crystal, symmetry, case, method, remark, result, lab value
AuBiNb2O6, Pmm2, -, PET-MAD-S 1.6 (machine-learned potential), -, volume per atom 13.5 Å³/atom, -
HfZrSi2O8, C222, at the lattice parameters of HfZrTi2O8, r²SCAN, doubtful, directionally averaged hole effective mass (harmonic mean) 5.777 m_0, -
WSSe, Pm, "(001)-plane biaxial strain: -3.6%, cell clamped out of plane", HSE06@PBE, -, calculated band gap 1.31 eV, "WSSe (P3m1): optical gap = 1.89 eV (film, 1 layer, 4 K, reflectance contrast and photoluminescence)"
Pb2TiHfO6, P4/mmm, -, r²SCAN, -, formation energy from the elements -2.61 eV/atom, -
LiAu3, I4/mmm, -, PBEsol, -, D(E) averaged from about 0.2 eV below to about 0.2 eV above EF 0.225 states/eV per atom; mean Fermi velocity ⟨vF⟩ 11.04 10⁵ m/s, -
Mn9Co3O16, P-4m2, -, PBE+U, -, formation energy from the elements -1.88 eV/atom, -
HfZrO4, Pmmn, +0.8% uniaxial strain along [100], PBEsol, -, unit-cell edge length a 3.598 Å; b-axis length 3.553 Å; lattice parameter c 10.30 Å; crystal density 8.418 g/cm^3; average nearest-neighbor distance ⟨dNN⟩ 2.067 Å; shortest Zr–X distance (X in the first shell) 2.068 Å, -
BeZnO2, P3m1, "(0001)-plane biaxial strain: +1.5%, cell clamped out of plane", GW (G0W0 from PBE), -, calculated minimum direct energy gap 4.032 eV, -